1. UAsTe (#129): r2SCAN meta-GGA density of states within about 0.2 eV of the Fermi energy 0.980 states/eV per atom, spin polarization P close to the Fermi level 85.34 %, maximum spin magnetic moment on a single atom 2.515 μ_B; vs expt.: UAsTe (I4/mmm): ordered moment = 1.59 μB (for U, at liquid helium temperature, by neutron diffraction)
2. ordered Ag2Te0.5S2.5 (#87), at a pressure of 7.5 GPa: r2SCAN meta-GGA density of states within about 0.2 eV of the Fermi energy 0.434 states/eV per atom
3. ordered NiZr0.5Ti0.5 (#12), at a pressure of 2.5 GPa: r2SCAN meta-GGA density of states within about 0.2 eV of the Fermi energy 0.539 states/eV per atom
4. Sr2TiBiS6 (#148): OFR2 density of states within about 0.2 eV of the Fermi energy 0.575 states/eV per atom
5. CoRh2Pd2 (I4/mmm): r2SCAN meta-GGA density of states within about 0.2 eV of the Fermi energy 0.992 states/eV per atom, spin polarization P close to the Fermi level -43.25 %, maximum spin magnetic moment on a single atom 2.213 μ_B
6. Mn2Co3Ga (#65): optPBE-vdW density of states within about 0.2 eV of the Fermi energy 0.479 states/eV per atom, spin polarization P close to the Fermi level 79.23 %, maximum spin magnetic moment on a single atom 2.680 μ_B
7. Fe2Co3Pt (#164), uniaxially strained by +1.2% along [0001]: GGA-PBEsol density of states within about 0.2 eV of the Fermi energy 0.839 states/eV per atom, spin polarization P close to the Fermi level -52.67 %, maximum spin magnetic moment on a single atom 2.653 μ_B, strain-induced change in total energy 1.797 meV per atom, stress along the uniaxial loading direction (positive for tension) 4.412 GPa
8. PuGe (Pnma), +1.5% biaxial strain in the (100) plane, other dimensions held: HSE06 hybrid DFT density of states within about 0.2 eV of the Fermi energy 0.298 states/eV per atom, spin polarization P close to the Fermi level 11.10 %, maximum spin magnetic moment on a single atom 5.036 μ_B